Q: What does MACE-MPA-0 (machine-learned potential) give for TaZrNbO₆ (space group #156)?
A: The compression modulus is 264 GPa.

Q: What does SevenNet-l3i5+D3(BJ) (machine-learned potential) give for KLaTi2O6 (space group Amm2) (+2.4% shear strain between [001] and [100]) (remark: doubtful)?
A: The total energy per atom referenced to zero strain is 1.959 meV per atom and the τ is 2.204 GPa.

Task: estimate the GGA-PBE result for CuNiCo (space group #156) (-1% axial strain in the [11̄00] direction).
Answer: mean density of states in a window of roughly ±0.2 eV centred on EF 1.115 states/eV per atom, average Fermi velocity 2.928 10⁵ m/s, electron spin polarization in an energy window around EF -68.87 %, largest local spin magnetic moment μ_spin 1.649 Bohr magnetons, total energy per atom referenced to zero strain 0.726 meV per atom and uniaxial stress σ (positive in tension) -2.115 GPa

Task: estimate the GGA-PBEsol result for NbNaSe₂ (space group #194).
Answer: calculated minimum direct band gap 1.217 eV

Task: estimate the GGA-PBEsol result for In₄BAs₂Sb₃ (space group #8).
Answer: formation enthalpy 0.06 eV per atom

Task: estimate the PBEsol+D3(BJ) result for GaInSeTe (space group #187).
Answer: directional harmonic mean hole mass ⟨1/mh*⟩⁻¹ 0.113 m₀

Task: estimate the r²SCAN result for Re₃B (space group #63) (pressure: 10 GPa).
Answer: lattice constant a 2.875 Å, b 9.282 Å, c-axis lattice parameter 7.227 Å, crystal density 19.61 g/cm3, average distance from each atom to its closest neighbor 2.213 Å and shortest bond length from Re to its first coordination sphere 2.199 Å
In experiments on Re3B (Cmcm), a = 2.89, b = 9.313, c = 7.258 Å (diffraction, on the paper's own axes). In experiments on Re3B (orthorhombic, Cmcm) at ambient pressure, the density is 19.36 g/cm³ (theoretical density from lattice).

Q: What does GGA-PBE give for PbAlLa₆ (space group #123)?
A: The lowest Γ-point phonon frequency excluding acoustic modes (imaginary reported as negative) is 54.04 cm⁻¹.